formula; symmetry; system; measured; functional; result
Cu3Au2Sn; C2; -; -; PBEsol; calculated band gap 0.0 eV
Co8Al3B; P422; -; -; r2SCAN; "density 6.920 g/cm³; mean distance to the nearest neighbour 2.232 Å; lattice constant a 5.262 Å; lattice constant c 4.881 Å; mean distance from B to its 10 nearest neighbours 2.237 Å; mean distance from Al to its 10 nearest neighbours 2.394 Å"
Y3Ni2AuIn3; P31m; -; -; r2SCAN; density of states within about 0.4 eV of the Fermi level 0.601 states/eV per atom
Rh3In; I4/mmm; nickel on the rhodium site (site 2 of 2), x_Ni = 3.7%; -; N12; density of states within about 0.4 eV of the Fermi level 1.092 states/eV per atom
Y4RuNi3; P4/mmm; (110) face, film 9.5 angstroms in thickness; -; HSE06; work function 3.3 eV
M-gadolinium niobate; -; -; band gap 4.93 eV (monoclinic fergusonite, powder, UV-vis diffuse reflectance); r2SCAN0; "calculated widest gap near the Fermi level 6.139 eV; calculated gap between filled and empty levels 6.139 eV; largest spin moment on one atom 6.960 μB"
TaMoSe3Te; Pmm2; iron on the molybdenum site (next to 4 Se and 2 Te), x_Fe = 25%; -; LDA; density of states within about 0.4 eV of the Fermi level 0.507 states/eV per atom
MgLaGa2Al; I-4m2; neutral aluminum-on-magnesium antisite defect, 25-atom supercell; -; OFR2; density of states within about 0.4 eV of the Fermi level 0.441 states/eV per atom